Calculated properties

TiMo3N4 (Pm-3m, No. 221) / DFT (PBE) / cell volume per atom 10 Å³/atom
rock-salt CaO (Fm-3m) / LAK / cell volume per atom 14 Å³/atom [measured: volume = 13.91 Å³/atom (diffraction)]
Li (Im-3m, No. 229), at a pressure of 2 GPa / MEAM (force field) / cell volume per atom 19 Å³/atom [measured: Li (Im-3m) at ambient pressure: volume = 21.63 Å³/atom (293 K, diffraction)]
hcp Pb / optB88-vdW / cell volume per atom 33 Å³/atom [measured: volume = 29.31 Å³/atom (diffraction)]
SiSn (P3m1) / GFN1-xTB (tight binding) / cell volume per atom 27 Å³/atom
antifluorite Li2S / SCAN / cell volume per atom 15 Å³/atom [measured: volume = 15.62 Å³/atom (diffraction)]
SiC (P-6m2, No. 187) / DFT (PBEsol) / cell volume per atom 9 Å³/atom [measured: SiC (51-layer polytype, R3m): volume = 10.34 Å³/atom (diffraction)]
HgCdS2 (P3m1, No. 156), at a pressure of 2 GPa / PET-OMAD-S (machine-learned potential) / cell volume per atom 24 Å³/atom
Pd5Sr (P6/mmm, No. 191) / r2SCAN meta-GGA / cell volume per atom 19 Å³/atom [measured: volume = 18.66 Å³/atom (diffraction)]
zinc blende GaAs (F-43m, No. 216), at a pressure of 6 GPa / Tersoff (force field) / cell volume per atom 21 Å³/atom [measured: GaAs (F-43m) at ambient pressure: volume = 22.59 Å³/atom (diffraction)]
wurtzite AlP (P63mc) / DFT (PBE) / cell volume per atom 21 Å³/atom
InAg2Au (P-6m2, No. 187) / DFT (PBEsol) / cell volume per atom 18 Å³/atom
tetragonal CaSi2 / vdW-DF-C09 / cell volume per atom 20 Å³/atom [measured: CaSi2 (P-3m1): volume = 22.25 Å³/atom (diffraction)]
CoCuAl3 (P3m1) / DFT (PBE) / cell volume per atom 14 Å³/atom
delta-AuSn (P63/mmc), +0.8% biaxial strain in the (11-20) plane / PET-MAD-S 1.6 (machine-learned potential) / cell volume per atom 23 Å³/atom [measured: unstrained AuSn (P63/mmc): volume = 22.35 Å³/atom (diffraction)]
L12 Ni3Si / PET-OMat-S (machine-learned potential) / cell volume per atom 11 Å³/atom
CuY (Pm-3m, No. 221) / AM05 / cell volume per atom 20 Å³/atom
hcp Zr / EAM (force field) / cell volume per atom 23 Å³/atom [measured: volume = 23.28 Å³/atom (diffraction)]
gamma-MoC, at a pressure of 2.5 GPa / PET-OMAD-S (machine-learned potential) / cell volume per atom 10 Å³/atom
chalcopyrite AgInS2 (I-42d) / DFT (PBE) / cell volume per atom 25 Å³/atom [measured: volume = 24.16 Å³/atom (diffraction)]
NiBiSe (P213) / AM05 / cell volume per atom 20 Å³/atom
α′-InAg3 (Pm-3m, No. 221), -1.5% (001) biaxial strain / r2SCAN meta-GGA (remark: doubtful: the k-mesh, or the interpolation on it, may be too coarse) / cell volume per atom 18 Å³/atom [measured: unstrained InAg3 (Pm-3m): volume = 17.79 Å³/atom (diffraction)]
L12 ScPd3 (Pm-3m) / DFT (PBE) / cell volume per atom 16 Å³/atom [measured: volume = 15.50 Å³/atom (diffraction)]
Rb4I3Cl (Pm-3m, No. 221) / DFT (PBEsol) / cell volume per atom 46 Å³/atom
In4SbN3 (P-43m, No. 215) / DFT (PBEsol) / cell volume per atom 19 Å³/atom
AlB2N2P (I-4m2), -2.4% biaxial strain in the (001) plane / DFT-LDA / cell volume per atom 9 Å³/atom
cubic BAs (F-43m), +1.2% uniaxial strain along [111] / GFN1-xTB (tight binding) / cell volume per atom 13 Å³/atom [measured: unstrained BAs (F-43m): volume = 13.63 Å³/atom (diffraction)]
matlockite-type BaFI (P4/nmm) / DFT (PBEsol) / cell volume per atom 28 Å³/atom [measured: volume = 28.74 Å³/atom (diffraction)]
PbSc3S4 (Pm-3m, No. 221) / PET-OMAD-S (machine-learned potential) / cell volume per atom 19 Å³/atom
In2GaAlSb4 (P-42m) / DFT (PBEsol) / cell volume per atom 32 Å³/atom
AlGaScN3 (I4mm, No. 107) / PET-MAD-S 1.6 (machine-learned potential) / cell volume per atom 10 Å³/atom
Cu2BaAs2 (I4/mmm, No. 139) / DFT (PBEsol) / cell volume per atom 20 Å³/atom